Crystal	Symmetry	experiment	Functional	Remark	Result
(NH4)2Zn(H2P2O7)2·2H2O	P-1	-	r²SCAN+rVV10	-	electron effective mass along an axis tilted 15 degrees from [011] 0.48 m_0; effective mass of electrons at an angle of 24° to the normal of the (100) plane 0.51 m_0; electron effective mass along an axis tilted 23 degrees from [1−11] 0.53 m_0
MoRuRhIr	Pmmm, No. 47	-	r²SCAN	-	real part ε1 of the complex permittivity for 633 nm light -9.4; dielectric loss factor ε″ at 633 nm wavelength 49
Rb2Zn(SeO3)2	R-3m, No. 166	-	r²SCAN	-	unsigned quadrupole coupling constant (QCC) of O 8.35 MHz; O NQR frequency ν_NQR (highest line) 2.49 MHz
SrDyF5	C2/c	-	r²SCAN	4f levels left out	calculated E_gap 8.07 eV
SrAuGa	P-6m2, No. 187	-	r²SCAN	-	formation energy per atom -0.71 eV per atom
HgBrCl	P21/m, No. 11	-	r²SCAN+rVV10 shifted to the HSE06 gap	-	n (λ = 589 nm, E at 31° to a) 1.93; real part of the refractive index for E ∥ b at 589 nm 1.94; principal index of refraction at λ = 589 nm with vibration direction 40° from c 2.30
La2PrNdO4Se3	Amm2, No. 38	-	r²SCAN shifted to the HSE06 gap	-	static refractive index n(0) 2.61; ion-clamped dielectric constant 6.80; index of refraction at 589 nm 3.14; long-wavelength refractive-index anisotropy 0.966; birefringence at 589 nm 1.998; E_onset (direct absorption, α = 1/μm) 2.39 eV
Hf2ZrIrN	Cmcm, No. 63	-	r²SCAN	-	real part ε1 of the complex permittivity for 633 nm light -0.08; dielectric loss factor ε″ at 633 nm wavelength 18
Cr2NiPd6	Fmmm	-	r²SCAN	-	calculated E_gap 0.00 eV
Sc2Ir	Pnma	-	r²SCAN	-	number of 3d electrons per scandium atom in filled states 1.8; occupied Sc 3d band center relative to the Fermi level -2.14 eV; number of 5d electrons per iridium atom in filled states 8.2; occupied Ir 5d band center relative to the Fermi level -2.87 eV
Ti5Ir4Zn	P4/mmm, No. 123	-	r²SCAN	-	real part ε1 of the complex permittivity for 633 nm light 5.1; dielectric loss factor ε″ at 633 nm wavelength 16
Sr4Pd3Cu	Pmm2, No. 25	-	r²SCAN	-	G 19.7 GPa; Young's modulus of elasticity 50.6 GPa; Poisson ratio (ν) 0.29; mass per unit volume 5.54 g/cm³; bulk modulus B 39.1 GPa; universal elastic anisotropy (AU) 0.29
KLa2OsO6	P21/c, No. 14	-	r²SCAN	-	net magnetic moment μ 0.00 μ_B/atom
LiY2Si2	P4/mbm, No. 127	-	r²SCAN	-	net magnetic moment μ 0.15 μ_B/atom
Mg5Pt10Si16	F-43m, No. 216	-	r²SCAN	-	calculated E_gap 0.00 eV
C6H6CuIN2O	P21/c	-	r²SCAN+rVV10	-	number of 2p electrons per nitrogen atom in filled states 3.6; DOS-weighted average of E − E_VBM over occupied N 2p states -6.29 eV; number of 1s electrons per hydrogen atom in filled states 0.6; DOS-weighted average of E − E_VBM over occupied H 1s states -7.67 eV; number of 5p electrons per iodine atom in filled states 5.5; DOS-weighted average of E − E_VBM over occupied I 5p states -3.13 eV
NH4GaF4	I4/mcm	-	r²SCAN+rVV10	-	mean atoms-in-molecules (AIM) charge on N -1.12 e; mean atoms-in-molecules (AIM) charge on H 0.51 e; mean atoms-in-molecules (AIM) charge on Ga 2.21 e; mean atoms-in-molecules (AIM) charge on F -0.78 e
Ca2Ru7B8	P42/m, No. 84	-	r²SCAN	-	mean atoms-in-molecules (AIM) charge on Ca 1.43 e; mean atoms-in-molecules (AIM) charge on Ru -0.17 e; mean atoms-in-molecules (AIM) charge on B -0.21 e
Y2Ti3Si4	P21/c, No. 14	-	r²SCAN	-	formation energy per atom -0.85 eV per atom
La2Pt4InSb3	P-4m2, No. 115	-	r²SCAN	-	absorptive part of the interband relative permittivity at 3 eV 11; absorptive part of the interband relative permittivity at 5 eV 8.0
EuThV2O8	I-4m2, No. 119	-	r²SCAN	-	net magnetic moment μ 0.58 μ_B/atom
ScMg2Ru	P4mm	-	r²SCAN	-	volume per atom 19.4 Å³/atom
AcTiTaO6	C2	-	r²SCAN shifted to the HSE06 gap	-	E_onset (direct absorption, α = 1/μm) 5.34 eV; calculated blueshift of the absorption onset from the bandgap 0.15 eV; E_onset (direct absorption, α = 10/μm) 5.44 eV; direct optical absorption coefficient α at λ = 589 nm 0.00 per μm; ideal solar cell efficiency η (thickness L = 0.5 μm, direct absorption) 0.0 %
MgTi5Ir6	Immm, No. 71	-	r²SCAN	-	mean ε2 over 800–2500 nm (interband only, no Drude term) 20
β-triboron silicide	-	band gap 2.0 eV (diffuse reflectance)	GW (G0W0 from r²SCAN)	-	calculated E_gap 2.24 eV
SrScGa	P4/nmm, No. 129	-	r²SCAN	-	volume per atom 28.7 Å³/atom
AgCd2GaO4	I-42m, No. 121	-	r²SCAN	-	G 17.2 GPa; Young's modulus of elasticity 48.8 GPa; Poisson ratio (ν) 0.42; mass per unit volume 6.53 g/cm³; bulk modulus B 95.7 GPa; universal elastic anisotropy (AU) 2.1
Sc3Pd	Pnma	-	r²SCAN	-	number of 3d electrons per scandium atom in filled states 1.8; occupied Sc 3d band center relative to the Fermi level -1.31 eV; number of 4d electrons per palladium atom in filled states 9.2; occupied Pd 4d band center relative to the Fermi level -3.84 eV
YPSe2S2	P-1, No. 2	-	r²SCAN+rVV10	-	number of 4d electrons per yttrium atom in filled states 1.7; number of 3p electrons per phosphorus atom in filled states 2.9; number of 4p electrons per selenium atom in filled states 4.4; DOS-weighted average of E − E_VBM over occupied Se 4p states -2.25 eV; number of 3p electrons per sulfur atom in filled states 4.5; DOS-weighted average of E − E_VBM over occupied S 3p states -2.96 eV
BaSrRh2N2	P-4m2	-	r²SCAN	-	average volume of barium atoms by Bader partitioning 24.6 Å^3; average volume of strontium atoms by Bader partitioning 17.4 Å^3; average volume of rhodium atoms by Bader partitioning 24.4 Å^3; average volume of nitrogen atoms by Bader partitioning 13.0 Å^3
YMg2As2	P-3m1, No. 164	-	r²SCAN	-	formation energy per atom -1.03 eV per atom
Ba3Pt7Sn2	R-3m, No. 166	-	r²SCAN	-	real part ε1 of the complex permittivity for 633 nm light -5.0; dielectric loss factor ε″ at 633 nm wavelength 17